DFT results

| crystal | space group | case | experiment | method | remark | result |
|---|---|---|---|---|---|---|
| ZrTa6C7 | R-3m | +2% uniaxial strain along [0001], other dimensions held | - | DFT (PBEsol) | - | average DOS within approximately ±0.4 eV of the Fermi level 0.303 states/eV per atom; E_strained − E_unstrained 7.850 meV atom⁻¹; uniaxial normal stress (compression negative) 11.05 GPa |
| CrN | I4/mmm | -1.2% biaxial strain in the (100) plane | unstrained CrN (NaCl type): ordered moment 2.4 μB (for Cr, low temperature, neutron diffraction) | DFT (PBEsol) | - | maximum spin magnetic moment on a single atom 2.075 Bohr magnetons; E_strained − E_unstrained 4.372 meV atom⁻¹; average in-plane stress (tensile positive) -6.631 GPa |
| Au3 Fe1 | C2/m | - | - | EAM (force field) | without LO-TO splitting | maximum zone-center phonon frequency (no LO-TO splitting) 185 cm-1 |
| C1 Si1 Sn2 | R3m | (0001) plane strained biaxially by +1% | - | DFT (PBE) | - | V/N 22.2 Å³ per atom |
| C1 N1 Nb2 | Pmmn | uniaxial strain ∥ [001]: -1% | - | DFT (PBEsol) | - | maximum distance from Nb to its first-shell neighbors 2.245 Å; average transverse strain 0.292 % |
| O2 Zr1 | P4_2/nmc | under +1.5% shear between [001] and [100] | - | DFT (r2SCAN) | - | electron effective mass m* 0.85 m_0 |
| Cd3 S1 Se2 | P3m1 | - | - | SevenNet-0 (machine-learned potential) | - | V/N 28.7 Å³ per atom |
| BaSrTi2O6 | Fm-3m | - | - | DFT (LDA) | - | V/N 11.9 Å³ per atom |
| AlScO3 | P3m1 | - | AlScO3 (Pnma): volume 9.30 Å³/atom (293 K, diffraction) | MACE-MPA-0 (machine-learned potential) | - | V/N 11.7 Å³ per atom |
| Ba3 Hf1 O9 Ti2 | Amm2 | - | - | SCAN | - | electron effective mass m* 0.95 m_0 |
| As1 N2 Zr2 | I4/mmm | pressurized to 2 GPa | - | DFT (PBEsol) | - | V/N 15.6 Å³ per atom |
| hcp Mg | P63/mmc | at 6 GPa | - | revTPSS | - | mean magnitude of the group velocity on the Fermi surface 9.752 10⁵ m/s |
| B2 NiTi | Pm-3m | - | a = 3.015 Å (B2, 298 K), density 6.45 g/cm³ (high-temperature phase, Nitinol, near-equiatomic) | DFT (PBEsol) | - | a 2.967 Å; mass density 6.772 g/cm^3; avg. NN distance r_NN 2.570 Å |
| AlOCl | Pmmn | +2% uniaxial strain along [100] | - | PBE+D3 | - | calculated band gap E_g 5.56 eV |
| Ag3 Ni1 | P4/mmm | uniaxial strain ∥ [110]: -0.5% | - | DFT (PBEsol) | - | average transverse strain 0.212 % |
| Bi5 Sb1 Se1 Te8 | - | free-standing 2D crystal, uniaxial ε = +0.75% along the shortest lattice translation | - | PBE0@PBE | - | E_vac − E_VBM 5.82 eV |
| Al2 In1 O6 Sc1 | R3 | - | - | MACE-MPA-0 (machine-learned potential) | - | ΔH_f -2.88 eV atom⁻¹ |
| Ge7 Si6 Sn1 | R3 | (0001) plane strained biaxially by -1.6% | - | GFN1-xTB (tight binding) | - | E_strained − E_unstrained 5.988 meV atom⁻¹; average in-plane stress (tensile positive) -2.579 GPa |
| Pt2AgCu5 | Cmmm | -0.75% biaxial strain in the (010) plane | - | DFT (PBEsol) | doubtful | average DOS within approximately ±0.2 eV of the Fermi level 0.380 states/eV per atom |
| Pb3HgTe4 | R3m | - | - | DFT (PBEsol) | - | ΔH_f -0.11 eV atom⁻¹ |
| Au2 Co1 Sn1 | C2/m | pressurized to 0.5 GPa | - | PW91 | - | average DOS within approximately ±0.2 eV of the Fermi level 0.822 states/eV per atom; mean magnitude of the group velocity on the Fermi surface 3.290 10⁵ m/s; spin polarisation in the vicinity of the Fermi level -64.68 %; maximum spin magnetic moment on a single atom 1.723 Bohr magnetons |
| Hf1 O8 Ti2 V1 | Pm | uniaxial strain ∥ [100]: +2.4% | - | DFT (r2SCAN) | - | V/N 10.9 Å³ per atom |
| Br3 Pb1 Tl1 | Pm-3m | - | - | GW (G0W0 from PBE) | - | calculated direct gap E_g,dir 2.283 eV |
| Ge2 Ni3 Pt1 Si2 | Pm | uniaxial strain ∥ [010]: +0.5% | - | DFT (PBEsol) | - | average DOS within approximately ±0.4 eV of the Fermi level 0.301 states/eV per atom; E_strained − E_unstrained 0.171 meV atom⁻¹; uniaxial normal stress (compression negative) 0.558 GPa |